Computed values

| compound | space group | case | theory | result | observed |
|---|---|---|---|---|---|
| Cd5S4Te | R3m | - | MACE-MPA-0 (machine-learned potential) | ΔEf -0.58 eV/atom | - |
| HfVO4 | P21/c | - | PET-OMat-S (machine-learned potential) | cell volume per atom 11.5 A^3/atom | - |
| Zn3STe2 | I-4m2 | (100) surface, 4.2 Å thick | DFT-LDA | ionisation energy 5.26 eV | - |
| fcc Cu | - | (110) surface, 7.5 Å thick | MEAM (force field) | specific surface energy 1.40 J/m2 | Cu (Fm-3m): mean surface energy = 1.725 J/m² (crystal-vapor) |
| NaLiSe | F-43m | - | MACE-MPA-0 (machine-learned potential) | ΔE_mix vs. Fm-3m Li2Se and Fm-3m Na2Se 57.60 meV/atom | - |
| monoclinic InSe | - | two-dimensional crystal, thickness of 4 layers | HSE06@PBE | conduction band minimum below the vacuum level 3.95 eV | InSe (layered, R3m): electron affinity = 4.45 eV (few layers) |
| Ir2P | Fm-3m | neutral P interstitial (P_i), 24-atom supercell | r2SCAN meta-GGA | density of electronic states g(E) within roughly 0.4 eV on either side of the Fermi level 0.221 states/eV per atom | - |
| CuAu-I ordered InGaAs2 | P-4m2 | - | DFT (PBEsol) | cell length a 4.145 angstrom; length of lattice vector c 5.913 angstrom; crystallographic density Dx 5.464 g/cm3; avg. NN distance rNN 2.514 angstrom; average distance from As to its 4 nearest neighbors 2.548 angstrom | - |
| Ti3CN2 | Cmmm | (010) surface, 19.1 Å thick | r2SCAN meta-GGA | work function φ 3.32 eV | - |
| WSeS | P-6m2 | substitutional vanadium impurity at the W site (next to 3 S and 3 Se), doped with 25% vanadium | SCAN | net spin magnetization integrated over the cell 0.980 μB; maximum spin magnetic moment on a single atom 1.021 μB | - |
| ZrTi4N5 | I4/m | - | PW91 | calculated band gap 0.00 eV | - |
| Sc2PtLi | Fm-3m | (110) surface, 7.0 Å thick | DFT (PBE) | avg. NN distance rNN 2.787 angstrom; film thickness (nucleus to nucleus) 6.407 angstrom; shortest interatomic distance 2.674 angstrom | - |